Calculated properties

r²SCAN run on Zr8ON2 (C2/m, no. 12) finished: mean Bader effective charge Q_B of Zr = 0.68 e, mean Bader effective charge Q_B of O = -1.51 e, mean Bader effective charge Q_B of N = -1.97 e
r²SCAN run on VNi5In (P4/mmm, no. 123) finished: average QTAIM atomic volume of V = 8.9 Å³, average QTAIM atomic volume of Ni = 12.5 Å³, average QTAIM atomic volume of In = 19.4 Å³
r²SCAN+U run on Sr2YCu2AlO7 (Ima2, no. 46) finished: average QTAIM atomic volume of Sr = 16.4 Å³, average QTAIM atomic volume of Y = 11.9 Å³, average QTAIM atomic volume of Cu = 9.7 Å³, average QTAIM atomic volume of Al = 3.7 Å³, average QTAIM atomic volume of O = 14.0 Å³
r²SCAN with spin–orbit coupling run on Cu3PSe4 (I-42m, no. 121) finished: r2SCAN+SOC band gap = 0.23 eV [experiment: Cu3PSe4 (Pmn21): optical gap 1.4 eV (at room temperature, by diffuse reflectance, on a powder)]